| formula | symmetry | functional | volume [Å³/atom] | lab value |
|---|---|---|---|---|
| Cs$_2$TiF$_6$ | P$\bar{3}$m1, No. 164 | DFT-PBE | 19.9 | volume = 18.59 Å³/atom (295 K, diffraction) |
| Sc4Ga3N7 | Cm | PET-OMat-S (machine-learned potential) | 10.9 | - |